When Pt4PdAu (space group #10) is calculated with LDA (remark: doubtful: it includes the strain energy of another functional's geometry), the energy relative to the composition-weighted average of Pt2Pd and Pt2Au in their I4/mmm forms is -6.087 meV per atom. We ran PET-OMAD-S (machine-learned potential) on SnGeSi2O8 (space group #12) and found that its compression modulus is 247 GPa. We ran r2SCAN on Ti2Zn (space group P63/mmc) (remark: doubtful: a missing or small moment may come from starting with too little spin, or none) and found that its ρ0 × λ (∥ c) is 6.407 10⁻¹⁶ Ω m². We ran HSE06 on GeS2 (space group P3121) and found that its volume is 23.6 Å³ per atom. Experimentally, GeS2 (I-42d) has a volume of 22.88 Å³/atom (diffraction). When SiGe3S4Se4 (space group #44) is calculated with rVV10 (remark: doubtful), the direction-averaged hole mass mh (harmonic mean) is 0.939 m₀. When ordered AlAs0.4Sb0.6 (space group #44) is calculated with PBEsol, the electron effective mass m* is 0.34 m₀. We ran PBEsol+SOC on SrMoF6 (space group #149) and found that its net magnetization is 0.25 μB/atom. When TaPd2 (space group #139) is calculated with r2SCAN, the basal-plane ρλ is 14.85 10⁻¹⁶ Ω m² and the ρ0 × λ (∥ c) is 14.89 10⁻¹⁶ Ω m². We ran optB88-vdW on Ga3AlSbAs3 (space group P3m1) and found that its volume is 25.5 Å³ per atom. When CdAlSiN3 (space group #4) (-1.5% (100) biaxial strain) is calculated with HSEsol, the lowest optical-branch frequency at the BZ center (negative for an imaginary mode) is 119.6 1/cm. When Mg2ZrCu (space group I4/mmm) is calculated with EAM (force field), the compression modulus is 82 GPa. When ordered Ta0.5Nb0.5Mn (space group #123) is calculated with rev-vdW-DF2, the volume is 14.1 Å³ per atom. We ran rSCAN on NbCu2 (space group #191) and found that its DOS within ~0.4 eV of EF is 0.352 states/eV per atom. We ran PBEsol on CaYPS (space group #160) and found that its direction-averaged hole mass mh (harmonic mean) is 0.407 m₀, its G_Hill is 49.32 GPa, its polycrystalline Young's modulus (Hill) is 120.2 GPa, its elastic stiffness coefficient c11 is 137.3 GPa and its elastic stiffness coefficient c12 is 36.06 GPa. We ran TASK on AgCu2SbTe4 (space group #121) (external pressure of 2 GPa) and found that its DOS within ~0.2 eV of EF is 0.108 states/eV per atom. We ran PBEsol+DMFT on TiNiSi4 (space group R-3m) (+0.75% uniaxial strain along [11-20]) and found that its calculated bandgap energy is 0.00 eV.